First-principles data

1. RuSiW (P31m), Ge incorporated on the Si sublattice (3-fold site), 1 in 9: r²SCAN (remark: doubtful: the average over energy may be far from the value at the Fermi level itself, and can even change the other way) D(E) averaged from about 0.4 eV below to about 0.4 eV above E<sub>F</sub> 0.806 states/eV per atom
2. FeB-type TiSi (Pnma), (001) surface, 4.9 Å film: LDA workfunction 4.57 eV
3. Sb<sub>2</sub>SeTe<sub>2</sub> (Pm), two-dimensional (2D) nanosheet, 2 layers: HSE06@PBE theoretical band gap E<sub>g</sub> 0.59 eV; vs measured: bulk Sb2SeTe2 (R-3m): band gap 0.34 eV (296 K, optical transmission)
4. Ge (Cmcm): r²SCAN mean atomic volume 22.9 A^3/atom; vs measured: Ge (Fd-3m): volume 22.64 Å³/atom (298 K, diffraction)
5. WGeSi (I4mm), neutral Ge vacancy, 27-atom cell: vdW-DF2 D(E) averaged from about 0.4 eV below to about 0.4 eV above E<sub>F</sub> 0.351 states/eV per atom
6. HgY (Pm-3m), (110) slab, 13.0 Å film: r²SCAN nearest-neighbor distance averaged over all atoms 3.167 Å, slab thickness d between the centres of the outermost atoms 10.44 Å, shortest interatomic distance 3.155 Å
7. ZnSe, (110) film, about 8 Å thick: GGA-PBEsol theoretical band gap E<sub>g</sub> 1.90 eV
8. shandite-type Ni3Sn2S2 (R-3m), Ti substituting for Sn (8-fold site), 1 in 8: GGA-PBEsol (remark: doubtful) substitutional energy 0.08 eV
9. HgPbTe<sub>2</sub> (R3m), two-dimensional (2D) nanosheet, 1 layer: HSE06@PBE theoretical band gap E<sub>g</sub> 1.11 eV
10. Fe<sub>3</sub>Sn (Fm-3m), (110) slab, 6.3 Å film: CHGNet 0.3.0 (machine-learned potential) surface energy 0.84 J/m^2
11. AuSb<sub>2</sub>Sn<sub>2</sub> (Aea2), (100) slab, 13.1 Å film: PET-OMat-S (machine-learned potential) surface energy 0.14 J/m^2
12. Al<sub>2</sub>Ni (P-3m1), (11-20) slab, 7.0 Å film: EAM (force field) surface energy 1.43 J/m^2
13. GaAl2Sb3 (P3m1), neutral Sb vacancy (next to 1 Al and 3 Ga), 24-atom cell: PBEsol+D3(BJ) (remark: doubtful) total magnetic moment per cell 0.328 μ_B, maximum spin magnetic moment on a single atom 0.070 μ_B
14. BiGa<sub>2</sub>O<sub>6</sub>Y (R3): GGA-PBE electron effective mass 0.67 m_e
15. ordered Cs<sub>0.5</sub>K<sub>1.5</sub>Se<sub>2.5</sub>S<sub>0.5</sub> (P1): optB88-vdW (remark: doubtful: it includes the strain energy of another functional's geometry) formation energy referenced to the Cm phases of CsK<sub>3</sub>Se<sub>6</sub> and CsK<sub>3</sub>S<sub>6</sub> -0.447 meV/atom
16. ordered CdS<sub>0.5</sub>Se<sub>0.5</sub> (R3m), (11-20) slab, 4.2 Å film: GGA-PBE (remark: doubtful: it includes the strain energy of another functional's geometry) surface energy 0.32 J/m^2
17. ZnGeN2 (P3m1), Al substituting for Zn, 11.1% Al: GGA-PBEsol theoretical HOMO-LUMO gap 0.000 eV
18. AlCuTi<sub>2</sub> (Pmmm), neutral Cu-on-Al antisite defect, 32-atom cell, from the pure elements: GGA-PBEsol ΔE<sub>f</sub> 0.82 eV
19. pyrite-type RuS2 (Pa-3), (001) surface, 8.4 Å film: GGA-PBEsol conduction band minimum below the vacuum level 4.24 eV
20. hexagonal Ag<sub>2</sub>O (P-3m1): r²SCAN unit cell dimension a 3.178 Å, unit-cell edge length c 4.883 Å, crystallographic density D<sub>x</sub> 9.011 g/cm³, nearest-neighbor distance averaged over all atoms 2.314 Å, shortest interatomic distance 2.314 Å; vs measured: a = 3.072, c = 4.941 Å (CdI2 type, phase obtained at high temperature and pressure); Ag2O (Pn-3m): density 7.1 g/cm³ (293 to 298 K)
21. vacancy-ordered double perovskite Cl<sub>6</sub>Cs<sub>2</sub>W, (111) slab, 6.1 Å film: r²SCAN workfunction 3.90 eV
22. Ge<sub>2</sub>HfPt (Pmn2<sub>1</sub>): LDA D(E) averaged from about 0.2 eV below to about 0.2 eV above E<sub>F</sub> 0.367 states/eV per atom
23. HfS<sub>4</sub>Sn (Imma): GGA-PBEsol G<sub>VRH</sub> 26.72 GPa, VRH Young's modulus 65.91 GPa, highest Gamma-point phonon wavenumber of the calculated cell 332.3 cm-1, Poisson's ratio (Hill) 0.233, polycrystalline longitudinal elastic wave velocity v<sub>l</sub> 3.867 km/s, polycrystalline shear wave velocity 2.281 km/s
24. monoclinic InSe, two-dimensional (2D) nanosheet, 1 layer: LDA IP 5.64 eV
25. tetragonal zircon BiO<sub>4</sub>V (I4<sub>1</sub>/amd), (110) slab, 10.3 Å film: GGA-PBEsol surface energy 0.53 J/m^2
26. C14 Laves phase CaLi<sub>2</sub>, (10-10) slab, 15.9 Å film: PET-MAD-S 1.6 (machine-learned potential) surface energy 0.53 J/m^2
27. C<sub>3</sub>N<sub>6</sub>Na<sub>5</sub> (Im-3m), neutral N vacancy, 28-atom cell, from the pure elements: r²SCAN (remark: doubtful: it includes the strain energy of another functional's geometry) ΔE<sub>f</sub> -0.50 eV
28. FeB-type LaSi (Pnma), neutral La vacancy, 32-atom cell: GGA-PBEsol (remark: doubtful: the average over energy may be far from the value at the Fermi level itself, and can even change the other way) D(E) averaged from about 0.4 eV below to about 0.4 eV above E<sub>F</sub> 0.798 states/eV per atom
29. Al<sub>2</sub>AsInN<sub>2</sub> (P3m1): SevenNet-l3i5 (machine-learned potential) enthalpy of formation -0.33 eV per atom
30. PS<sub>3</sub>Sn, Ga incorporated on the Sn sublattice in a sheet, 1 in 6: GGA-PBE unit cell dimension a 6.649 Å, thickness between the outermost atoms 3.578 Å, ⟨d⟩ from the doped site to its 6 NNs 2.723 Å, per-atom area change ΔA/A<sub>0</sub> -0.253 %
31. ordered In<sub>0.25</sub>Ga<sub>0.75</sub>Te<sub>0.5</sub>Se<sub>0.5</sub> (P3m1): PET-OMat-S+D3(BJ) (machine-learned potential) enthalpy of formation -0.40 eV per atom
32. CrNiSe<sub>2</sub> (P-3m1), Bi incorporated on the Se sublattice, 1 in 18: r²SCAN D(E) averaged from about 0.4 eV below to about 0.4 eV above E<sub>F</sub> 0.403 states/eV per atom, spin polarisation near the Fermi level 60.98 %, total magnetic moment per cell 19.17 μ_B, maximum spin magnetic moment on a single atom 3.064 μ_B